BaMnFeF7 (C2/c); r²SCAN+U; volume: 14 Å³ per atom; vs measured: volume 13.60 Å³/atom (295 K, diffraction)